How well do first-principles methods describe NbSe3 (P21/m)?

Volume: calculated: LDA 20.44 Å³/atom; PBEsol 21.21 Å³/atom; PBE 23.74 Å³/atom; PBE0 22.99 Å³/atom; MS2 22.27 Å³/atom; HSE06+D3 20.1 Å³/atom; optB86b-vdW 21.63 Å³/atom; OFR2 21.68 Å³/atom; r2SCAN+D3 21.6 Å³/atom; vdW-DF2 24.84 Å³/atom; revPBE+D3 20.13 Å³/atom; r2SCAN+rVV10 21.75 Å³/atom; r2SCAN 22.6 Å³/atom; revTPSS 21.94 Å³/atom | measured: 21.30 Å³/atom (diffraction); 21.24 Å³/atom (diffraction)
Superconducting temperature: calculated: PBEsol, by McMillan's formula 0.71 K; PBEsol 0.61 K; PBEsol, by Allen and Dynes formula 0.73 K | measured: 0.9 K (filamentary superconductivity, compacted powder)
Plasma energy: calculated: PBEsol 1.7 eV; r2SCAN+rVV10, from the Fermi surface 1.74 eV; r2SCAN+rVV10 1.74 eV | measured: 1.15 eV (along chain direction)
Band gap: calculated: r2SCAN+rVV10 0.00 eV; r2SCAN+D4 0.00 eV | measured: 0 eV (a metal, no gap)
Young's modulus: calculated: PBEsol 54.9 GPa; PBE+D3 73.8 GPa; r2SCAN 49.4 GPa; LDA 68.7 GPa; vdW-DF-cx 69.6 GPa; vdW-DF3-opt2 67.3 GPa; optB88-vdW 60 GPa; HSE06+D3 96.1 GPa; BEEF-vdW 39.2 GPa; r2SCAN+rVV10 68 GPa; PBE 27.7 GPa; rVV10 58.8 GPa; revTPSS 50 GPa; optB86b-vdW 64.8 GPa | measured: 250 GPa (298 K, along chain axis, vibrating reed)